DFT results

Calculations on Ti2HfC3 (space group P-3m1) (at 15 GPa) with DFT (PBEsol) yield an a of 3.587 angstrom, a unit-cell edge length c of 12.87 angstrom, a crystal density of 7.184 g cm⁻³, a mean nearest-neighbor separation of 2.068 angstrom, a shortest bond length from Ti to its first coordination sphere of 2.062 angstrom and a distance from titanium to the furthest atom in its first coordination sphere of 2.166 angstrom.
Calculations on GaAl2N3 (space group I-4m2) (at 3 GPa) with DFT (r2SCAN) yield an a of 3.109 angstrom, a unit-cell edge length c of 13.15 angstrom, a crystal density of 4.330 g cm⁻³, a mean nearest-neighbor separation of 1.891 angstrom, a shortest bond length from Al to its first coordination sphere of 1.880 angstrom and a distance from aluminum to the furthest atom in its first coordination sphere of 1.888 angstrom.
Calculations on Sr3Na3AsSb2 (space group P-62m) (at 1.5 GPa) with DFT (r2SCAN) yield an a of 8.018 angstrom, a unit-cell edge length c of 4.722 angstrom, a crystal density of 4.107 g cm⁻³, a mean nearest-neighbor separation of 3.117 angstrom, a shortest bond length from Na to its first coordination sphere of 3.013 angstrom and a distance from sodium to the furthest atom in its first coordination sphere of 3.749 angstrom.
Calculations on Na2K3RbAs2 (space group P3m1) (-1% uniaxial strain along [11-20]) with hybrid DFT (HSE06) yield an a of 5.360 angstrom, a unit-cell edge length c of 10.83 angstrom, a crystal density of 2.471 g cm⁻³, a mean nearest-neighbor separation of 3.291 angstrom, a shortest bond length from As to its first coordination sphere of 3.070 angstrom and a distance from arsenic to the furthest atom in its first coordination sphere of 3.113 angstrom.
Calculations on NbHf2Se2Te4 (space group P3m1) (+0.5% uniaxial strain along [11-20]) with r2SCAN+D3(BJ) yield an a of 3.793 angstrom, a unit-cell edge length c of 19.85 angstrom, a crystal density of 7.486 g cm⁻³, a mean nearest-neighbor separation of 2.780 angstrom, a shortest bond length from Se to its first coordination sphere of 2.676 angstrom and a distance from selenium to the furthest atom in its first coordination sphere of 2.681 angstrom.
Calculations on TeSe3O (space group P1) (+1% biaxial strain in the (010) plane) with hybrid DFT (HSE06) yield an a of 4.545 angstrom, a unit-cell edge length b of 6.428 angstrom, a unit-cell edge length c of 10.55 angstrom, a crystal density of 4.262 g cm⁻³ and a mean nearest-neighbor separation of 2.161 angstrom.
Calculations on LaSrAsS (space group R3m) with hybrid DFT (HSE06) yield an a of 4.346 angstrom, a unit-cell edge length c of 21.21 angstrom, a crystal density of 4.790 g cm⁻³ and a mean nearest-neighbor separation of 3.034 angstrom.
Calculations on Sc3MgO (space group Pm-3m) with DFT (r2SCAN) yield an a of 4.479 angstrom, a crystal density of 3.237 g cm⁻³, a mean nearest-neighbor separation of 2.425 angstrom, a shortest bond length from Sc to its first coordination sphere of 2.240 angstrom and a distance from scandium to the furthest atom in its first coordination sphere of 2.240 angstrom.
With DFT (r2SCAN), we obtain for orthorhombic NiSi (space group Pnma) an a of 5.088 angstrom, a unit-cell edge length b of 3.365 angstrom, a unit-cell edge length c of 5.559 angstrom, a crystal density of 6.056 g cm⁻³, a mean nearest-neighbor separation of 2.263 angstrom and a shortest bond length from Ni to its first coordination sphere of 2.263 angstrom. Measurements on NiSi (Pnma) find a = 5.178, b = 3.331 Å (orthorhombic Pnma, Pnma setting, powder XRD, on the paper's own axes) and a density of 5.92 g/cm³ (orthorhombic, theoretical density).
With DFT (r2SCAN), we obtain for HfRb2Cl2I4 (space group C2/m) an a of 13.04 angstrom, a unit-cell edge length b of 8.189 angstrom, a unit-cell edge length c of 6.591 angstrom, a crystal density of 4.434 g cm⁻³, a mean nearest-neighbor separation of 2.858 angstrom and an angle β between the conventional lattice vectors a and c of 98.98 deg.
Calculations on PdTiZr (space group P4/nmm) (-0.8% biaxial strain in the (001) plane) with DFT (r2SCAN) yield an a of 3.169 angstrom, a unit-cell edge length c of 10.71 angstrom, a crystal density of 7.579 g cm⁻³, a mean nearest-neighbor separation of 2.782 angstrom, a shortest bond length from Zr to its first coordination sphere of 2.933 angstrom and a distance from zirconium to the furthest atom in its first coordination sphere of 3.410 angstrom.
With DFT (r2SCAN), we obtain for Pt2Mo (space group Immm) (-2% uniaxial strain along [010]) an a of 2.784 angstrom, a unit-cell edge length b of 3.876 angstrom, a unit-cell edge length c of 8.360 angstrom, a crystal density of 17.89 g cm⁻³, a mean nearest-neighbor separation of 2.732 angstrom and a shortest bond length from Mo to its first coordination sphere of 2.748 angstrom. Experimentally, Pt2Mo (Immm) has a = 2.748, b = 3.915, c = 8.238 Å (diffraction, on the paper's own axes).
Calculations on AlY2Mg (space group Immm) with DFT (r2SCAN) yield an a of 5.208 angstrom, a unit-cell edge length b of 5.211 angstrom, a unit-cell edge length c of 7.370 angstrom, a crystal density of 3.804 g cm⁻³, a mean nearest-neighbor separation of 3.190 angstrom and an avg. distance from Al to its 8 NNs of 3.191 angstrom.
With DFT (r2SCAN), we obtain for SnZnF6 (space group R-3) (+1.5% biaxial strain in the (0001) plane) an a of 5.216 angstrom, a unit-cell edge length c of 13.82 angstrom, a crystal density of 4.561 g cm⁻³, a mean nearest-neighbor separation of 1.980 angstrom, a shortest bond length from Zn to its first coordination sphere of 2.019 angstrom and a distance from zinc to the furthest atom in its first coordination sphere of 2.019 angstrom. When unstrained SnZnF6 (R-3) is measured, a = 5.216, c = 13.801 Å (diffraction).
With hybrid DFT (HSE06), we obtain for Al2In3P3As2 (space group R3m) (at 6 GPa) an a of 4.008 angstrom, a unit-cell edge length c of 49.30 angstrom, a crystal density of 4.657 g cm⁻³, a mean nearest-neighbor separation of 2.427 angstrom, a shortest bond length from In to its first coordination sphere of 2.474 angstrom and a distance from indium to the furthest atom in its first coordination sphere of 2.558 angstrom.
With DFT (r2SCAN), we obtain for Ta3Pt (space group Pm-3n) an a of 5.164 angstrom, a crystal density of 17.80 g cm⁻³ and a mean nearest-neighbor separation of 2.658 angstrom.
With hybrid DFT (HSE06), we obtain for Si3GeSn2 (space group P3m1) an a of 4.139 angstrom, a unit-cell edge length c of 10.16 angstrom, a crystal density of 4.346 g cm⁻³, a mean nearest-neighbor separation of 2.477 angstrom, a shortest bond length from Ge to its first coordination sphere of 2.501 angstrom and a distance from germanium to the furthest atom in its first coordination sphere of 2.655 angstrom.
Calculations on Zr3SeTe5 (space group P3m1) (+0.8% biaxial strain in the (0001) plane) with r2SCAN+D3(BJ) yield an a of 3.981 angstrom, a unit-cell edge length c of 19.89 angstrom, a crystal density of 6.025 g cm⁻³, a mean nearest-neighbor separation of 2.861 angstrom, a shortest bond length from Zr to its first coordination sphere of 2.703 angstrom and a distance from zirconium to the furthest atom in its first coordination sphere of 2.928 angstrom.
With DFT (r2SCAN), we obtain for Ti4Fe (space group I4/m) (+1.6% biaxial strain in the (001) plane) an a of 7.263 angstrom, a unit-cell edge length c of 2.969 angstrom, a crystal density of 5.245 g cm⁻³, a mean nearest-neighbor separation of 2.560 angstrom, a shortest bond length from Ti to its first coordination sphere of 2.560 angstrom and a distance from titanium to the furthest atom in its first coordination sphere of 2.969 angstrom.
With DFT (r2SCAN), we obtain for In2NP (space group Pmc21) an a of 3.846 angstrom, a unit-cell edge length b of 6.668 angstrom, a unit-cell edge length c of 6.289 angstrom, a crystal density of 5.654 g cm⁻³ and a mean nearest-neighbor separation of 2.275 angstrom.
With DFT (PBEsol), we obtain for IrLa2Te (space group R-3m) an a of 4.240 angstrom, a unit-cell edge length c of 22.41 angstrom, a crystal density of 8.533 g cm⁻³ and a mean nearest-neighbor separation of 2.997 angstrom.
With DFT (r2SCAN), we obtain for Zn2SnSe4 (space group I-4) (at 3 GPa) an a of 5.513 angstrom, a unit-cell edge length c of 11.07 angstrom, a crystal density of 5.580 g cm⁻³, a mean nearest-neighbor separation of 2.449 angstrom, a shortest bond length from Sn to its first coordination sphere of 2.530 angstrom and a distance from tin to the furthest atom in its first coordination sphere of 2.530 angstrom.
With DFT (r2SCAN), we obtain for B4PAsSb2 (space group Amm2) (+1.5% biaxial strain in the (010) plane) an a of 3.551 angstrom, a unit-cell edge length b of 6.969 angstrom, a unit-cell edge length c of 10.13 angstrom, a crystal density of 5.202 g cm⁻³, a mean nearest-neighbor separation of 2.105 angstrom and a shortest bond length from Sb to its first coordination sphere of 2.219 angstrom.
Calculations on ZnFeLa2O6 (space group R-3) (at 15 GPa) with DFT (PBEsol) yield an a of 5.371 angstrom, a unit-cell edge length c of 12.77 angstrom, a crystal density of 7.734 g cm⁻³, a mean nearest-neighbor separation of 1.959 angstrom, a shortest bond length from La to its first coordination sphere of 2.388 angstrom and a distance from lanthanum to the furthest atom in its first coordination sphere of 2.670 angstrom.
With hybrid DFT (HSE06), we obtain for ZnCd3Se4 (space group R3m) (at 2 GPa) an a of 4.207 angstrom, a unit-cell edge length c of 41.55 angstrom, a crystal density of 5.619 g cm⁻³, a mean nearest-neighbor separation of 2.557 angstrom, a shortest bond length from Se to its first coordination sphere of 2.440 angstrom and a distance from selenium to the furthest atom in its first coordination sphere of 2.626 angstrom.
Calculations on Cd4S3Te (space group Amm2) with DFT (r2SCAN) yield an a of 4.281 angstrom, a unit-cell edge length b of 8.569 angstrom, a unit-cell edge length c of 12.07 angstrom, a crystal density of 5.052 g cm⁻³ and a mean nearest-neighbor separation of 2.583 angstrom.
With hybrid DFT (HSE06), we obtain for Sc2MnS2Se2 (space group P1) an a of 5.744 angstrom, a unit-cell edge length b of 5.802 angstrom, a unit-cell edge length c of 7.100 angstrom, a crystal density of 3.129 g cm⁻³, a mean nearest-neighbor separation of 2.479 angstrom and an avg. distance from Sc to its 4 NNs of 2.508 angstrom.
Calculations on Ga3In2NAs4 (space group R3m) with DFT (r2SCAN) yield an a of 3.975 angstrom, a unit-cell edge length c of 48.84 angstrom, a crystal density of 5.608 g cm⁻³, a mean nearest-neighbor separation of 2.343 angstrom, a shortest bond length from In to its first coordination sphere of 2.362 angstrom and a distance from indium to the furthest atom in its first coordination sphere of 2.651 angstrom.
With DFT (r2SCAN), we obtain for Ge4Si (space group R3m) an a of 3.975 angstrom, a unit-cell edge length c of 48.67 angstrom, a crystal density of 4.766 g cm⁻³ and a mean nearest-neighbor separation of 2.421 angstrom.
With DFT (r2SCAN), we obtain for Ga2AlLa3Ca3Si3 (space group C2) an a of 9.395 angstrom, a unit-cell edge length b of 11.22 angstrom, a unit-cell edge length c of 6.143 angstrom, a crystal density of 4.143 g cm⁻³, a mean nearest-neighbor separation of 2.861 angstrom and an angle β between the conventional lattice vectors a and c of 102.8 deg.
Calculations on Ti3TeSe5 (space group P31m) with r2SCAN+D3(BJ) yield an a of 6.186 angstrom, a unit-cell edge length c of 6.211 angstrom, a crystal density of 5.374 g cm⁻³ and a mean nearest-neighbor separation of 2.556 angstrom.
Calculations on Cu2HgSnSTe3 (space group Cm) (at 1.5 GPa) with DFT (r2SCAN) yield an a of 8.522 angstrom, a unit-cell edge length b of 8.550 angstrom, a unit-cell edge length c of 7.286 angstrom, a crystal density of 6.594 g cm⁻³, a mean nearest-neighbor separation of 2.452 angstrom and a shortest bond length from Te to its first coordination sphere of 2.556 angstrom.